Simulation summary

compound, symmetry, system, experiment, method, remark, result
(11-20) Sc2SiSe surface, "R-3m, rhombohedral", film 11.3 angstroms in thickness, -, HSE12s, -, theoretical Eg 0.00 eV
(11-20) AgTi3Te6 surface, "R-3, rhombohedral", film 9.8 angstroms in thickness, -, PBEsol, -, average DOS within approximately ±0.2 eV of the Fermi level 0.550 states/eV per atom
(100) Pd3Co surface, "I4/mmm, tetragonal", film 7.6 angstroms in thickness, -, mBEEF, -, work function Φ 4.87 eV
clinopyroxene MgGeO3, C2/c, "B substituting for Ge, 25% B", -, r²SCAN, -, net spin magnetic moment per cell 1 Bohr magnetons; largest single-site spin moment (m_max) 0.617 Bohr magnetons
ZnKSb, "P-6m2, hexagonal", -, ZnKSb (P63/mmc): volume = 31.24 Å³/atom (diffraction), LDA, -, mean atomic volume 29.3 Å³ per atom
Au3Yb7, "P63mc, hexagonal", "calcium-for-ytterbium substitution (Ca(Yb)) (site 1 of 3), 1 out of 28", -, PBEsol, -, ΔE_sub 0.13 eV
AgPt3Sr2Ge4, "C222, orthorhombic", "indium-for-germanium substitution (In(Ge)) (site 3 of 3), 1 out of 12", -, WC, -, average DOS within approximately ±0.4 eV of the Fermi level 0.456 states/eV per atom
FeCoNi4, Pmm2, "(110) surface, 8.0 Å film", -, r2SCAN+rVV10, -, average DOS within approximately ±0.2 eV of the Fermi level 0.866 states/eV per atom; spin polarization P close to the Fermi level -65.51 %; largest single-site spin moment (m_max) 3.203 Bohr magnetons
(100) K2NiF4-type C2S surface, -, film 3.6 angstroms in thickness, -, PBEsol, -, E_vac − E_VBM 4.49 eV
Pt2Se3Te, P2/m, "Bi substituting for Te, 1 in 4", -, MS-PBEl, -, average DOS within approximately ±0.4 eV of the Fermi level 0.250 states/eV per atom
(100) PtCo2Ir surface, "P4/nmm, tetragonal", film 3.7 angstroms in thickness, -, PBEsol+SOC, -, E_surf 2.63 J/m2
chalcopyrite zinc silicon arsenide, -, -, band gap = 1.74 eV, HSE06, -, theoretical maximum gap around the Fermi energy 1.828 eV; theoretical E_LUMO − E_HOMO 1.828 eV
In3Np, "Pm-3m, cubic", "zirconium-for-neptunium substitution (Zr(Np)), 1 out of 8", -, SOGGA11, "doubtful: the moment doesn't fit the electron count, so bands are partly filled on this k-mesh", theoretical E_LUMO − E_HOMO 0.000 eV
(110) Cr3Si4 surface, "I4/mmm, tetragonal", film 8.5 angstroms in thickness, -, r²SCAN, -, average nearest-neighbor distance ⟨dNN⟩ 2.400 Å; vertical distance between the film's topmost and bottommost nuclei 6.662 Å; shortest interatomic distance d_min 2.357 Å
ScRh2NiB, P4/mmm, "Co substituting for Rh, 1 in 12", -, r2SCAN+rVV10, -, ΔE_sub 1.13 eV
Ga2In6TeSe7, "Cm, monoclinic", "2D sheet, N = 2 layers", -, LDA, doubtful, electron affinity 4.72 eV
HfSc4Y, "Amm2, orthorhombic", "tantalum-for-yttrium substitution (Ta(Y)), 1 out of 6", -, HSE06, -, average DOS within approximately ±0.4 eV of the Fermi level 1.078 states/eV per atom
Al6FeGe2, "P31m, trigonal", "silicon-for-germanium substitution (Si(Ge)), 1 out of 12", -, r²SCAN, "doubtful: the cells may differ in a second way, such as a distortion that only some of them made, so their differences needn't come from the stated change", average DOS within approximately ±0.4 eV of the Fermi level 0.260 states/eV per atom
(110) L21 AlCo2Nb surface, -, film 6.3 angstroms in thickness, -, PBEsol, doubtful, largest single-site spin moment (m_max) 0.281 Bohr magnetons
(0001) Ag2SrS2 surface, "P-3m1, trigonal", film 6.9 angstroms in thickness, -, LAK, -, E_vac − E_VBM 4.63 eV
(010) ordered InAs0.2Sb0.8 surface, "Cm, monoclinic", film 6.8 angstroms in thickness, -, HSE06, -, theoretical Eg 0.79 eV
(010) Al3CoTi4 surface, "Cm, monoclinic", film 7.5 angstroms in thickness, -, r²SCAN, -, work function Φ 3.67 eV
(001) CuAg surface, "Cmmm, orthorhombic", film 9.6 angstroms in thickness, -, LDA, -, work function Φ 4.30 eV
Al4Pd3PtCa2, "P-4m2, tetragonal", "neutral palladium-on-platinum antisite (Pd(Pt)), 40-atom supercell", -, HSE06, -, average DOS within approximately ±0.4 eV of the Fermi level 0.384 states/eV per atom